{"formula": "ordered Na0.5Li0.5NbO3", "sg": "R3, #146", "xc": "DFT (PBEsol)", "calculated band gap [eV]": 3.18}
{"formula": "SnZrSe4", "case": "freestanding sheet", "xc": "HSE06 hybrid DFT", "remark": "doubtful: the step to a band edge, which was taken from another method's bands, may not hold here", "calculated band gap [eV]": 0.00}
{"formula": "monoclinic aluminum niobate", "case": "(1 0 0) face, 17.5 Å thick film", "xc": "PBE0@PBE", "calculated band gap [eV]": 5.89}
{"formula": "β-germanium nitride", "sg": "P63/m, #176", "case": "(0001) face, 4.6 Å thick film", "xc": "PBE+D3", "calculated band gap [eV]": 0.34}
{"formula": "ordered Mg0.5Cd0.5ClBr", "sg": "Cm, #8", "case": "freestanding sheet, 1L", "xc": "HSE06 hybrid DFT", "calculated band gap [eV]": 4.92}
{"formula": "rock-salt zinc oxide", "case": "(0 0 1) face, 13.0 Å thick film", "experimental value": "bulk ZnO (wurtzite, P63mc): band gap 3.37 eV (bulk)", "xc": "HSE06@PBE", "calculated band gap [eV]": 2.36}
{"formula": "ordered PbS0.5Se0.5", "sg": "R-3m, #166", "experimental value": "PbS0.5Se0.5 (alloy, Fm-3m): band gap 0.33 eV (300 K)", "xc": "HSE03", "calculated band gap [eV]": 0.81}
{"formula": "Ru3Ga", "sg": "P63/mmc", "xc": "BLYP", "calculated band gap [eV]": 0.00}